zinc thioaluminate (Fd-3m)
functional: r²SCAN+rVV10
volume: 17.8 Å³ per atom
experiment: volume 17.88 Å³/atom (diffraction)

Cu2ZnTiS4 (I-4)
functional: r²SCAN
bulk modulus: 84 GPa

Ti2ZnAl3 (Cmmm)
functional: r²SCAN
bulk modulus: 117 GPa

(001) MnAlSi surface (P4/nmm), nonmagnetic calculation
functional: r²SCAN
work function: 3.04 eV

HfTiN (Cmmm), (310) surface
functional: r²SCAN
surface energy: 2.21 J/m²

NaBa2SrTi2Ta2O12 (P-4m2), element: Ta
functional: r²SCAN
mean screening shift of Ta 4f7/2: 0.30 eV

K3LiMg2Ge2O8 (Pca21), temperature: 300
functional: Boltzmann equation in r²SCAN+rVV10
mean width of the phonons, as a share of their frequency, at 300 K by the Boltzmann equation in r2SCAN: 4.00 %
share of the lattice thermal conductivity that is tunnelling between modes at 300 K by the Boltzmann equation in r2SCAN: 45.00 %

Sr2AlRhO6 (P63/mmc)
functional: r²SCAN
formation energy: -2.40 eV per atom

PdB5P7O26 (P2), temperature: 300
functional: HSE
lattice thermal conductivity along c at 300 K by the Boltzmann equation in HSE06: 15.16 W/(m K)

K2Pd3Te4 (Fddd), temperature: 300
functional: Boltzmann equation in r²SCAN
mean lattice thermal conductivity in r2SCAN at 300 K: 0.42 W/(m K)
lattice thermal conductivity in its worst direction at 300 K by the Boltzmann equation in r2SCAN: 0.22 W/(m K)
ratio of the best direction's lattice thermal conductivity to the worst's at 300 K by the Boltzmann equation in r2SCAN: 2.38
mean width of the phonons, as a share of their frequency, at 300 K by the Boltzmann equation in r2SCAN: 6.00 %
share of the lattice thermal conductivity that is tunnelling between modes at 300 K by the Boltzmann equation in r2SCAN: 22.00 %

ErCoGa (Pnma)
functional: r²SCAN
bulk modulus: 86 GPa

B2 LaMg
functional: GGA-PBEsol
magnetic moment: 0.00 μB per atom

(11-23) Hf2Zr2Os2PdPtSb4 surface (R3m)
functional: r²SCAN
remark: may be polar
surface energy: 1.79 J/m²

CaGa2N2 (P-6m2)
functional: HSE06 with spin-orbit coupling where it matters, averaged at 300 K, over all directions
mean hole mass in HSE06: 0.41 mₑ

(010) CaSn4Te5 surface (Imm2)
functional: r²SCAN+rVV10
surface energy: 0.34 J/m²

Si3N4 (P2/m)
functional: r²SCAN
formation energy: -1.23 eV per atom
experiment: Si3N4 (β, P63): formation enthalpy -827.8 kJ/mol

MgGeSe3 (Pm)
functional: r²SCAN
magnetic moment: 0.00 μB per atom

Fe2Ni3Cu (Cmmm)
functional: phonons alone in PBEsol, with the spins held in order, at 300 K
phonon-limited resistivity at 300 K: 3.65 μΩ cm
phonon-limited mean free path of electrons at 300 K: 45.0 nm

Nb2CH (P-3m1), spin-orbit: if heavy
functional: r²SCAN
resistivity at 300 K of a square wire 8 nm wide in r2SCAN, with any correction for spin-orbit coupling: 23.4 μΩ cm

LiAlO2 (I41/amd)
functional: r²SCAN
bulk modulus: 171 GPa

TaTe5 (Cmcm)
functional: vdW-DF-cx
density: 7.61 g/cm³
energy above competing phases: 52 meV/atom
states at Fermi level: 0.49 per eV per atom

Ti2Co2SnTe (I-42d), (102) surface, no spin
functional: r²SCAN+rVV10
surface energy: 2.12 J/m²

RbMnN2 (Fd-3m)
functional: r²SCAN
volume: 15.7 Å³ per atom

potassium cuprate(III) (Cmcm), temperature: 300, grain: 50
functional: Boltzmann equation in PET-MAD, on a structure that the potential relaxed and DFT didn't
share of the lattice thermal conductivity that is tunnelling between modes at 300 K by the Boltzmann equation in a learned potential: 6.98 %
share of the heat-carrying phonons' scattering that is by four-phonon collisions at 300 K by the Boltzmann equation in a learned potential: 22.0 %
free path beyond which half of the heat is carried at 300 K by the Boltzmann equation in a learned potential: 4.8 nm
lattice thermal conductivity along a at 300 K by the Boltzmann equation in a learned potential: 1.01 W/(m K)
lattice thermal conductivity along b at 300 K by the Boltzmann equation in a learned potential: 1.44 W/(m K)
lattice thermal conductivity along c at 300 K by the Boltzmann equation in a learned potential: 8.87 W/(m K)